Ca3RhC4 in C2/m was studied in r²SCAN, where its cell volume per atom equals 16.0 Å³ per atom.
CaOBr in C2/m was studied in optB88-vdW, where its heat of formation equals -2.44 eV atom⁻¹.
Within PET-OMat-S (machine-learned potential), La2NiPd in P4/mmm is found to have a cell volume per atom of 23.6 Å³ per atom.
When Bi2O3 (P-421c) is measured, the volume is 16.91 Å³/atom (diffraction). bismuth oxide in R-3c was studied in HSE, where its cell volume per atom equals 16.3 Å³ per atom.